## SSeTe2Ti2 (Pm, no. 6)
rVV10 results
average volume per atom: 24.7 Å³/atom

## STeW (P-3m1, no. 164), +2.4% (0001) biaxial strain
r2SCAN+D3(BJ) results
average volume per atom: 22.3 Å³/atom

## NbSi4V3Y4 (I-42m, no. 121)
DFT (r2SCAN) results
remark: doubtful
average volume per atom: 19.6 Å³/atom

## MgZr2Sn (I4/mmm)
hybrid DFT (HSE06) results
average volume per atom: 21.5 Å³/atom

## MgYZr2C (P4/mmm)
DFT (PBEsol) results
average volume per atom: 20.4 Å³/atom

## As3B4GaPSb (P1, no. 1), -2.4% strain applied along the [100] axis
SevenNet-l3i5 (machine-learned potential) results
average volume per atom: 15.4 Å³/atom

## RbMgH2F (P4/mmm)
PET-MAD-S 1.6 (machine-learned potential) results
average volume per atom: 13.6 Å³/atom

## Pt2AgB (Cmmm)
DFT (PBEsol) results
average volume per atom: 14.3 Å³/atom

## F3GaK (P-1, no. 2)
PET-MAD-S 1.6 (machine-learned potential) results
average volume per atom: 17.3 Å³/atom

## Hf3Zn2Ga (P-3m1)
PET-OMat-S (machine-learned potential) results
average volume per atom: 18.2 Å³/atom

## ErTe2Tl (R-3m, no. 166)
DFT (PBEsol) results
remark: not the ground state; doubtful
average volume per atom: 32.6 Å³/atom

## Al2Fe7 (P-3m1, no. 164), at 6 GPa
r2SCAN+rVV10 results
average volume per atom: 11.5 Å³/atom

## YGaO2S (P4mm)
DFT (r2SCAN) results
average volume per atom: 15.4 Å³/atom

## NaSe (Cmce, no. 64)
DFT (PBEsol) results
average volume per atom: 23.3 Å³/atom

## Zn2CdHgS3Se (Pm)
DFT (PBEsol) results
average volume per atom: 22.7 Å³/atom

## CuN2Ta (R-3m, no. 166)
DFT (r2SCAN) results
average volume per atom: 10.7 Å³/atom
observed: volume 12.38 Å³/atom (293 K, diffraction)

## YAu4In (Cmmm)
PET-OMat-S (machine-learned potential) results
average volume per atom: 20.2 Å³/atom

## Na2O4Te (I4/mmm, no. 139)
DFT (r2SCAN) results
average volume per atom: 12.9 Å³/atom
observed: Na2O4Te (Pbcn): volume 13.22 Å³/atom (diffraction)

## As3Cd2GePSi (P1, no. 1)
PET-OMat-S (machine-learned potential) results
average volume per atom: 24.7 Å³/atom

## Pb5SnTe6 (P-31m, no. 162)
DFT (PBEsol) results
average volume per atom: 33.5 Å³/atom

## AsCd2Sb3SiSn (P1, no. 1)
r2SCAN+rVV10 results
average volume per atom: 30.4 Å³/atom

## CaSbSr (I4/mmm, no. 139)
DFT (PBEsol) results
average volume per atom: 33.3 Å³/atom

## CsKSe (P4_2/mmc, no. 131)
PET-OMat-S (machine-learned potential) results
average volume per atom: 45.9 Å³/atom

## orthorhombic GeS
DFT-LDA results
remark: doubtful: it relaxed to a cell whose proportions differ from the given one's by over 8%
average volume per atom: 18.8 Å³/atom
observed: volume 20.48 Å³/atom (diffraction)